At the r²SCAN+rVV10 level, the (001) face of HfSe₃ [P2₁/m] (outermost layer 2 Se, subsurface Hf, from the bulk band edges) shows an IP of 5.56 eV. According to DFT-r2SCAN, the (011) face of Na₂S₂O₆·2H₂O [Pnma] (outermost layer H, subsurface O, from the bulk band edges) has an EA of 1.08 eV. According to r²SCAN+rVV10 with HSE06 band edges, the S self-interstitial in 4H-SnS₂ (remark: further charges may be stable) has a (3+/4+) transition level above the valence band of 0.61 eV, a (3+/4+) transition level below the conduction band of 1.54 eV, a (2+/3+) triple donor level above the valence band of 0.80 eV, a (2+/3+) triple donor level below the conduction band of 1.35 eV, a (0/2+) transition level above the valence band of 1.13 eV and a (0/2+) transition level below the conduction band of 1.02 eV. At the DFT-r2SCAN level, a self-localized hole in Mg₆GeO₈ [Fm3̄m] shows a self-trapping energy of 0.73 eV, an Et − Ev of 2.27 eV and an energy cost of the lattice distortion of 1.54 eV. According to DFT-r2SCAN, La₄CuO₇ [C2/m] has an energy above the ground-state hull of 0.0 meV/atom, a cohesive energy (E_coh) of 6.51 eV/atom and a mass per unit volume of 6.67 g cm⁻³. At the r²SCAN with HSE06 band edges level, C at the O position in delafossite CuScO₂ [R3̄m] shows a (1+/2+) double donor level above the valence band of 0.34 eV, a (1+/2+) double donor level below the conduction band of 3.26 eV, a (0/1+) donor level above the valence band of 0.36 eV, a (0/1+) donor level below the conduction band of 3.24 eV, a (1-/0) acceptor level above the valence band of 1.74 eV and a (1-/0) acceptor level below the conduction band of 1.86 eV. At the DFT-HSE06 level, a Ba vacancy defect in BaSe₂ [C2/c] (remark: further charges may be stable) shows a (1+/2+) double donor level above the valence band of 0.24 eV, a (1+/2+) double donor level below the conduction band of 1.40 eV, a (1-/1+) transition level above the valence band of 0.62 eV, a (1-/1+) transition level below the conduction band of 1.02 eV, a (2-/1-) double acceptor level above the valence band of 0.81 eV and a (2-/1-) double acceptor level below the conduction band of 0.83 eV. According to r²SCAN with HSE06 band edges, the Ca self-interstitial in Ca₅Ga₆O₁₄ [Cmc2₁] (in the growth that favours it most) (remark: further charges may be stable) has a defect formation energy E^f for a mid-gap Fermi level of 0.30 eV. According to r²SCAN with HSE06 band edges, Ti at the Hf position in monoclinic HfO₂ [P2₁/c] (remark: further charges may be stable) has a N_unpaired (q = 0) of 0.00, a N_unpaired (q = -1) of 1 and a N_unpaired (q = -2) of 2. According to r²SCAN with HSE06 band edges, Zr at the Y position in Y₃BiO₃ [C2/m] (site 4i at 0.13 0 0.9, in the growth that favours it most) (remark: further charges may be stable) has an energy of formation for net charge +1 with the electron chemical potential at the VBM of 0.77 eV, an energy of formation for net charge 0 with the electron chemical potential at the VBM of 0.90 eV, an energy of formation for net charge -1 with the electron chemical potential at the VBM of 1.09 eV, an energy of formation for net charge -2 with the electron chemical potential at the VBM of 1.46 eV and an energy of formation for net charge -3 with the electron chemical potential at the VBM of 1.81 eV. According to r²SCAN+rVV10, the (10-10) surface of Ge3Te2Se [P3m1] (ending in GeTe over GeTe, from the bulk band edges) has an IP of 4.66 eV. According to DFT-HSE06, Al at the Si position in monoclinic BaSi₂O₅ (site 8f at 0.24 0.38 0.18) has a (1-/0) acceptor level above the valence band of 1.65 eV and a (1-/0) acceptor level below the conduction band of 4.93 eV. According to DFT-r2SCAN, a neutral Ru vacancy defect in YRuGa₃ [Pm3̄m] (Ru-rich) has an energy of formation of 2.25 eV. According to DFT-HSE06, the (120) face of Ta₉VO₂₅ [I4̄] (outermost layer O, subsurface O, O and O, from the bulk band edges) has an IP of 8.88 eV. At the DFT-r2SCAN level, a configurationally random alloy of MgTiₓGe₁₋ₓO₃ (x = 0.625) [R3̄] shows an E_form of -2.89 eV/atom. At the r²SCAN with HSE06 band edges level, Li on Mg's site in Cs4Mg3H10 [Cmce] (site 4a at 0 0 0, in equilibrium with the phases into which the crystal would decompose) shows an energy of formation for net charge +1 with the electron chemical potential at the VBM of -0.79 eV and an energy of formation for net charge -1 with the electron chemical potential at the VBM of 3.51 eV. At the r²SCAN with HSE06 band edges level, In at the Si position in beta-SiB₃ (site 8h at 0 0.15 0.0, in the growth that favours it most) shows an energy of formation for net charge +1 with the electron chemical potential at the VBM of 1.14 eV, an energy of formation for net charge 0 with the electron chemical potential at the VBM of 1.92 eV and an energy of formation for net charge -1 with the electron chemical potential at the VBM of 3.41 eV. According to DFT-r2SCAN, a neutral Al vacancy defect in LaCuAl₃ [I4mm] (site 2a at 0 0 0.59, Al-rich) has an energy of formation of 1.97 eV. At the r²SCAN with HSE06 band edges level, a K vacancy defect in KLi₄NbO₅ [P1̄] (in the growth that favours it most) (remark: further charges may be stable) shows a defect formation energy E^f for a mid-gap Fermi level of -0.30 eV. According to DFT-HSE06, the (201̄) face of Li₂CuO₂ [C2/m] (outermost layer Li, subsurface O, from the bulk band edges) has an EA of 0.58 eV. According to DFT-r2SCAN, blossite (Cu₂V₂O₇) has a mean atomic volume of 12.8 Å³ per atom. When Cu2V2O7 (Fdd2) is measured, the volume is 12.67 Å³/atom (diffraction). At the DFT-HSE06 level, interstitial P in SrAgP [P63/mmc] (remark: further charges may be stable) shows a (1-/0) acceptor level above the valence band of 0.00 eV and a (1-/0) acceptor level below the conduction band of 0.89 eV. At the DFT-r2SCAN level, the (101̄1) face of BaGe₄O₉ [P321] (outermost layer a half-occupied layer of O, subsurface Ge, from the bulk band edges) shows an IP of 8.00 eV. According to r²SCAN+rVV10, the (101̄4) face of rhombohedral AgSbTe₂ (outermost layer AgSbTe₂, subsurface AgSbTe₂) has a work function φ of 4.38 eV.